First-principles data

With PBEsol, we obtain for inverse perovskite Ba3PbO a bulk modulus K of 40 GPa.

Calculations on K2Na2PBr (P4mm, no. 99) with PET-MAD-S 1.6 (machine-learned potential) yield a bulk modulus K of 16 GPa.

Calculations on InGaTe2 (P-6m2) with PET-OMAD-S+D3(BJ) (machine-learned potential) yield a bulk modulus K of 32 GPa.

With PET-MAD-S 1.6+D3(BJ) (machine-learned potential), we obtain for Cd6SeSTe4 (C222, no. 21) a bulk modulus K of 44 GPa.

In the lab, unstrained AlAs (zincblende, F-43m) shows a bulk modulus of 77 GPa. Calculations on wurtzite AlAs (P63mc) (on the lattice of GaAs) with PBEsol yield a bulk modulus K of 75 GPa.

Calculations on europium gallium oxide (EuGaO3) (C2/m, no. 12) with PBEsol yield a bulk modulus K of 135 GPa.

Calculations on SnSiC2 (P3m1) with PET-MAD-S 1.6+D3(BJ) (machine-learned potential) yield a bulk modulus K of 176 GPa.

With MACE-MPA-0 (machine-learned potential), we obtain for manganese zirconium oxide (MnZrO3) (R3c, no. 161) (remark: not the ground state) a bulk modulus K of 162 GPa.

Calculations on ordered Sc0.75Al0.25N (Pm, no. 6) with PBEsol yield a bulk modulus K of 169 GPa.

Experiment gives GeO2 (P3221) a bulk modulus of 39.1 GPa (quartz structure, isothermal, neutron diffraction compression). With MACE-MPA-0 (machine-learned potential), we obtain for α-quartz GeO2 (P3_221, no. 154) a bulk modulus K of 41 GPa.

In experiments on unstrained WSi2 (I4/mmm), the bulk modulus is 222 GPa. With PBE, we obtain for tungsten silicide (WSi2) (P6_422, no. 181) (in the TaSi2 lattice) a bulk modulus K of 152 GPa.

With PET-OMat-S (machine-learned potential), we obtain for Li2GaVO4 (C2/m) a bulk modulus K of 122 GPa.

Calculations on Sc2AlGaN4 (Cm) with PBEsol yield a bulk modulus K of 216 GPa.

Calculations on cubic perovskite CsMnF3 (in the CsCdF3 lattice) with PBE+U yield a bulk modulus K of 34 GPa.

Calculations on MnFeCo3Ni3 (P-4m2) with PET-OMat-S (machine-learned potential) yield a bulk modulus K of 168 GPa.

With MEAM (force field), we obtain for intermetallic MnFe2 (C2/m, no. 12) a bulk modulus K of 147 GPa.

With PBEsol, we obtain for MoGeSi (I4mm, no. 107) a bulk modulus K of 198 GPa.

Calculations on Ag2Ca2SbAs (Pmm2) with MACE-MPA-0 (machine-learned potential) yield a bulk modulus K of 40 GPa.

Calculations on intermetallic Ag5CuBi2 (Pmm2, no. 25) with MACE-MPA-0 (machine-learned potential) yield a bulk modulus K of 64 GPa.

With PET-OMat-S (machine-learned potential), we obtain for Pb3Ge8C (Pm, no. 6) a bulk modulus K of 46 GPa.

With SevenNet-l3i5 (machine-learned potential), we obtain for cadmium zinc tin oxide (CdZnSnO4) (Pmma, no. 51) a bulk modulus K of 134 GPa.

With vdW-DF-cx, we obtain for scandium aluminum nitride (Sc2AlN3) (I-4m2, no. 119) a bulk modulus K of 160 GPa.

With PBE, we obtain for τ-MnAl (P4/mmm) a bulk modulus K of 132 GPa.

Measurements on CuGaS2 (I-42d) find a bulk modulus of 96 GPa. With MACE-MPA-0 (machine-learned potential), we obtain for copper gallium sulfide (CuGaS2) (P6_3/mmc, no. 194) a bulk modulus K of 71 GPa.